{"formula": "WSeTe", "case": "sheet, two layers, parallel, Te over W", "xc": "HSE06", "calculated band gap [eV]": 1.2}
{"formula": "TaInSeS", "sg": "Pmm2", "case": "m/n superlattice, m = 3, n = 3", "xc": "AM05", "N(E) within ~0.4 eV of EF [states/eV per atom]": 0.382}
{"formula": "Ge2SbBiSe5", "case": "atomically thin sheet, two monolayers in the same orientation, selenium above antimony", "xc": "RPBE", "remark": "doubtful", "conduction band minimum below the vacuum level [eV]": 4.3}
{"formula": "L12-ordered Fe3Pt", "xc": "PBEsol", "magnetic moment [μ_B/atom]": 2.0, "observed": "saturation moment per atom = 2.15 μB"}
{"formula": "tungsten sulfoselenide", "sg": "P-3m1", "case": "m/n superlattice, m = 2, n = 2", "xc": "optB88-vdW", "hole effective mass (harmonic mean over directions) [m_e]": 0.821}
{"formula": "NaBiTeSe", "sg": "P3m1", "case": "m/n superlattice, m = 2, n = 2", "xc": "PET-MAD-S 1.6+D3(BJ) (machine-learned potential)", "volume [Å^3/atom]": 37}
{"formula": "ZrTi", "sg": "P-3m1", "case": "2 + 2 superlattice", "xc": "PET-OMAD-S (machine-learned potential)", "volume [Å^3/atom]": 20}
{"formula": "stishovite (silica)", "xc": "PBE", "volume [Å^3/atom]": 8, "observed": "volume = 7.75 Å³/atom (diffraction)"}